First-principles data

| formula | space group | system | measured | theory | result |
|---|---|---|---|---|---|
| Sn2ZrHfO6 | Pmm2 | - | - | MACE-MPA-0 (machine-learned potential) | lowest q = 0 optical phonon frequency ν_opt (minus sign if imaginary) -93.15 cm⁻¹ |
| WMo3 | Cmmm | -3% uniaxial strain parallel to [010] | - | EAM (force field) | lowest q = 0 optical phonon frequency ν_opt (minus sign if imaginary) 94.02 cm⁻¹ |
| HfZrO4 | P-4m2 | - | - | PBE | lowest q = 0 optical phonon frequency ν_opt (minus sign if imaginary) 54.30 cm⁻¹; ε∞ (isotropic average) 5.256 |
| GaAlN2 | P3m1 | - | Al0.5Ga0.5N (alloy, P63mc): electronic permittivity 4.4 (film, in the basal plane, infrared ellipsometry) | PBEsol | lowest q = 0 optical phonon frequency ν_opt (minus sign if imaginary) 116.2 cm⁻¹; ε∞ (isotropic average) 5.133; directionally averaged long-wavelength refractive index 2.266; extraordinary minus ordinary refractive index 0.040 |
| marcasite FeS2 | - | -0.8% uniaxial strain parallel to [001] | - | PBE | lowest q = 0 optical phonon frequency ν_opt (minus sign if imaginary) 217.5 cm⁻¹ |
| cubic Li3Bi | Fm-3m | +2.4% biaxial strain in the (001) plane | - | r2SCAN | lowest q = 0 optical phonon frequency ν_opt (minus sign if imaginary) 137.3 cm⁻¹ |
| CoNiGeSi | Pmn21 | - | - | SevenNet-0 (machine-learned potential) | lowest q = 0 optical phonon frequency ν_opt (minus sign if imaginary) 103.2 cm⁻¹ |
| BaAlSiH | P3m1 | +1% biaxial strain in the (10-10) plane | - | PET-OMAD-S+D3(BJ) (machine-learned potential) | lowest q = 0 optical phonon frequency ν_opt (minus sign if imaginary) 148.8 cm⁻¹ |
| HgZnS2 | P3m1 | under biaxial strain of -1% in the (10-10) plane | - | Stillinger-Weber (force field) | lowest q = 0 optical phonon frequency ν_opt (minus sign if imaginary) 79.72 cm⁻¹ |
| chalcopyrite AgGaSe2 | - | - | - | r2SCAN | lowest q = 0 optical phonon frequency ν_opt (minus sign if imaginary) 24.81 cm⁻¹ |
| CdZnSe2 | R3m | - | - | PET-MAD-S 1.6+D3(BJ) (machine-learned potential) | lowest q = 0 optical phonon frequency ν_opt (minus sign if imaginary) 27.60 cm⁻¹ |
| RhAl2 | Fm-3m | at the lattice parameters of PtAl2 | - | PET-OMat-S (machine-learned potential) | lowest q = 0 optical phonon frequency ν_opt (minus sign if imaginary) 217.5 cm⁻¹ |
| HfTaN2 | P-6m2 | at 2 gigapascals | - | SevenNet-0 (machine-learned potential) | lowest q = 0 optical phonon frequency ν_opt (minus sign if imaginary) 99.54 cm⁻¹ |
| In4P3Sb | Amm2 | - | - | GFN1-xTB (tight binding) | lowest q = 0 optical phonon frequency ν_opt (minus sign if imaginary) -31.59 cm⁻¹ |
| TaNSe | P21/c | - | - | MACE-MPA-0 (machine-learned potential) | lowest q = 0 optical phonon frequency ν_opt (minus sign if imaginary) 76.13 cm⁻¹ |
| Al2SeS | P-6m2 | - | - | vdW-DF | lowest q = 0 optical phonon frequency ν_opt (minus sign if imaginary) 30.50 cm⁻¹ |
| ThCd2 | P6/mmm | - | - | LDA | lowest q = 0 optical phonon frequency ν_opt (minus sign if imaginary) 70.12 cm⁻¹ |
| Cu2ZnGeTe4 | I-42m | +3% strain along the [001] axis, no transverse cell relaxation | - | PBEsol | lowest q = 0 optical phonon frequency ν_opt (minus sign if imaginary) 54.83 cm⁻¹ |
| Mg2SnSiN4 | I-4 | -0.75% uniaxial strain parallel to [100] | - | PET-OMat-S+D3(BJ) (machine-learned potential) | lowest q = 0 optical phonon frequency ν_opt (minus sign if imaginary) 218.0 cm⁻¹ |
| HfSnI8 | P2 | - | - | LDA | lowest q = 0 optical phonon frequency ν_opt (minus sign if imaginary) 23.93 cm⁻¹ |
| YAg2P2 | I4/mmm | - | - | r2SCAN | lowest q = 0 optical phonon frequency ν_opt (minus sign if imaginary) 42.58 cm⁻¹ |
| NaLaSn2O6 | I-42m | - | - | MACE-MPA-0 (machine-learned potential) | lowest q = 0 optical phonon frequency ν_opt (minus sign if imaginary) -138.4 cm⁻¹ |
| CoPt | P4/mmm | at the lattice parameters of PdPt | - | PET-OMat-S (machine-learned potential) | lowest q = 0 optical phonon frequency ν_opt (minus sign if imaginary) 97.44 cm⁻¹ |
| BiPSTe2 | R3m | - | - | LDA | lowest q = 0 optical phonon frequency ν_opt (minus sign if imaginary) 38.83 cm⁻¹ |